First-principles data

GaGe (I-4m2); r²SCAN; ΔH_f: 0.24 eV/atom
cadmium metastannate (CdSnO3) (R32), +3% isotropic strain within the (11-20) plane; HSE06@PBE; theoretical electronic band gap: 1.58 eV [measured: unstrained CdSnO3 (Pnma): optical gap 3.0 eV (at an unstated temperature)]